Computed values

With r2SCAN+D4, we obtain for the (110) surface of rock-salt RbBr [Fm-3m] (9.9 Å film) an E$_{vac}$ − E$_{CBM}$ of 1.24 eV.
Calculations on the Li$_{3}$AlGa$_{2}$S$_{3}$Se$_{3}$ (010) surface [Cm] (11.0 Å film) with LDA yield an E$_{vac}$ − E$_{CBM}$ of 3.93 eV.
Calculations on the 2H-silicon carbide (10$\bar{1}$0) surface (13.4 Å film, hydrogen-capped) with PBE yield an E$_{vac}$ − E$_{CBM}$ of 2.30 eV.
With HSE06, we obtain for the ordered Mg$_{0.5}$Zn$_{0.5}$O (010) surface [C2/m] (7.5 Å film) an E$_{vac}$ − E$_{CBM}$ of 3.19 eV.
With HSE06@PBE, we obtain for the (001) facet of galena (lead sulfide) [Fm$\bar{3}$m] (5.9 Å film) an E$_{vac}$ − E$_{CBM}$ of 2.59 eV. Experiment gives PbS (Fm-3m) an electron affinity of 4.6 eV (300 K).
With rev-vdW-DF2, we obtain for the (10-10) surface of 4H-Ge [P63/mmc] (13.9 Å film, hydrogen-capped) an E$_{vac}$ − E$_{CBM}$ of 3.90 eV.
With PBE+D3(BJ), we obtain for a free-standing 2D crystal of Sb$_{4}$SSe$_{2}$Te$_{3}$ [Cm] (2 layers) (remark: doubtful) an E$_{vac}$ − E$_{CBM}$ of 4.29 eV.
Calculations on a free-standing 2D crystal of ordered AlTe$_{0.5}$Se$_{0.5}$ with rSCAN (remark: doubtful) yield an E$_{vac}$ − E$_{CBM}$ of 3.61 eV.
Calculations on a free-standing 2D crystal of tungsten disulfide [P6$_{3}$/mmc] (2 layers) with r2SCAN+rVV10 yield an E$_{vac}$ − E$_{CBM}$ of 3.95 eV. As measured, WS2 (R3m) has an electron affinity of 3.62 eV (film, 1 layer, inverse photoemission with UPS).
With r2SCAN+D3(BJ), we obtain for a sheet of InGa3Se4 [P21/m] (3 layers) (remark: doubtful) an E$_{vac}$ − E$_{CBM}$ of 3.98 eV.
Calculations on the HfSnO$_{4}$ (010) surface [Cmmm] (6.9 Å film) with r2SCAN+rVV10 yield an E$_{vac}$ − E$_{CBM}$ of 4.57 eV.
With PBE+D3(BJ), we obtain for a free-standing 2D crystal of Janus SnSSe (4 layers) (remark: doubtful) an E$_{vac}$ − E$_{CBM}$ of 5.89 eV.
With PBE+D3, we obtain for a (100) film of InGa2P2As (about 8 Å thick (on the ordered crystal's own axes)) an E$_{vac}$ − E$_{CBM}$ of 3.88 eV.
Calculations on the (11-20) surface of CdZnTe2 [P3m1] (6.8 Å film) with WC yield an E$_{vac}$ − E$_{CBM}$ of 3.47 eV.
With HSE06@PBE, we obtain for a neutral S-on-Te antisite in a sheet of WSTe (36-atom cell) (remark: doubtful) an E$_{vac}$ − E$_{CBM}$ of 2.93 eV.
Calculations on the (001) surface of alpha-PbF2 [Pnma] (11.7 Å film) with AM05 yield an E$_{vac}$ − E$_{CBM}$ of 1.96 eV.